Computed values

In2GaAlS6 (P-6m2) / PBE+D3 / hole mass (harmonic mean over directions) 0.822 m_e
Ba2SrTi3O9 (#38) / mBJ / electron effective mass 0.91 m_e
B3P2As (#119), -1% uniaxial strain along [100] / PBEsol / lowest optical phonon at the zone centre (negative if imaginary) 208.4 cm⁻¹
GeSb2S2Te2 (#160) / rVV10 (remark: doubtful) / electron effective mass 0.19 m_e
cubic GaN / HSE06 / calculated smallest direct gap 2.849 eV [measured: band gap = 3.3 eV (cubic)]
GaAlP2 (#156) / PBE / hole mass (harmonic mean over directions) 0.318 m_e
K3TaO8 (#121), +1.5% biaxial strain in the (001) plane / WC / hole mass (harmonic mean over directions) 3.863 m_e
Fe2PtCo (Pmmm) / PET-OMat-S (machine-learned potential) / shear modulus (Hill average) 55.41 GPa / Young's modulus (Hill average) 151.1 GPa / Poisson's ratio (Hill average) 0.364 / longitudinal speed of sound in a polycrystal 4.660 km/s / transverse speed of sound in a polycrystal 2.157 km/s / elastic Debye temperature 309.6 K
CuGaO2 (#36), +1.5% biaxial strain in the (001) plane / LDA / density of states within about 0.2 eV of the Fermi level 0.358 states/eV per atom
full-Heusler MnNi2Al / PBEsol / magnetic moment 1.02 μB/atom
Cr4ZnSiC2 (#187), -1.6% biaxial strain in the (0001) plane / r2SCAN / density of states within about 0.2 eV of the Fermi level 0.597 states/eV per atom
TiFeGe (#46) / PBE / formation energy -0.54 eV/atom
MoBr3 (#193), +1.6% biaxial strain in the (10-10) plane, other dimensions held / PBE+D3(BJ) / mean distance to the nearest neighbour 2.588 Å / shortest distance from Mo to its first shell of neighbours 2.588 Å / longest distance from Mo to its first shell of neighbours 2.590 Å
BaSrHf2O6 (#123), +2.4% uniaxial strain along [110] / HSE06@PBE / calculated smallest direct gap 5.621 eV
monoclinic ZrO2 (P21/c) / LDA / volume 11.3 Å³/atom [measured: volume = 11.88 Å³/atom (diffraction)]
ZnSnS2 (#187), at 1 GPa / HSE06@PBE / calculated band gap 0.93 eV
MnCoPdCu (Pmm2) / MACE-MPA-0 (machine-learned potential) / shear modulus (Hill average) 66.16 GPa / Young's modulus (Hill average) 172.4 GPa / Poisson's ratio (Hill average) 0.303 / longitudinal speed of sound in a polycrystal 5.127 km/s / transverse speed of sound in a polycrystal 2.727 km/s / elastic Debye temperature 383.4 K
raspite (PbWO4) (#14), -0.5% uniaxial strain along [100] / r2SCAN / calculated smallest direct gap 2.826 eV [measured: unstrained PbWO4 (P21/c): optical gap = 3.75 eV (6 K, exciton band from reflectance with Kramers-Kronig analysis)]
InAl2N3 (Cm), +2.4% biaxial strain in the (010) plane / PBE / longest distance from N to its first shell of neighbours 2.216 Å / strain normal to the (010) plane -1.395 %
Mg2CdO3 (#71), +3% biaxial strain in the (001) plane / HSE06@PBE / calculated smallest direct gap 3.815 eV
cubic BaZrO3 (#221) / CHGNet 0.3.0 (machine-learned potential) / volume 15.4 Å³/atom [measured: volume = 14.73 Å³/atom (diffraction)]
IrAl (P3m1), -3% biaxial strain in the (0001) plane, other dimensions held / r2SCAN / density of states within about 0.2 eV of the Fermi level 0.505 states/eV per atom
WZ InP, +2.4% uniaxial strain along [0001] / PBE0@PBE / calculated smallest direct gap 1.818 eV [measured: InP (P63mc): band gap = 1.42 eV (nanostructure, 300 K, photoluminescence)]
ScInAlN3 (P3m1), -1% biaxial strain in the (0001) plane / PET-OMat-S (machine-learned potential) / volume 10.8 Å³/atom
CoAgCu2 (#3) / MACE-MPA-0 (machine-learned potential) / lowest optical phonon at the zone centre (negative if imaginary) 67.08 cm⁻¹
HgBa2CuO4 (#123) / PBEsol / lattice constant a 3.871 Å / lattice constant c 9.626 Å / density 6.938 g/cm³ / mean distance to the nearest neighbour 2.150 Å [measured: a = 3.878, c = 9.507 Å]
KScNb2O6 (P4/mmm) / PBEsol / density of states within about 0.2 eV of the Fermi level 0.475 states/eV per atom / shear modulus (Hill average) 45.06 GPa / Young's modulus (Hill average) 125.5 GPa / elastic constant C11 364.4 GPa / elastic constant C12 110.1 GPa / elastic constant C13 92.65 GPa
PtNiGeSi (#6) / PET-OMat-S (machine-learned potential) (remark: without LO-TO splitting) / highest zone-center phonon 375 cm-1
cubic PbZrO3 / HSE06 / calculated smallest direct gap 3.478 eV
Co3NiCu2 (#8), +2% uniaxial strain along [010] / PBE / magnetic moment 0.92 μB/atom
Ni2Pt2GeSi3 (#6), +1.6% uniaxial strain along [010] / RPBE / calculated band gap 0.00 eV
orthorhombic GeS / GW (G0W0 from PBE) / calculated band gap 1.41 eV [measured: band gap = 1.8 eV (orthorhombic)]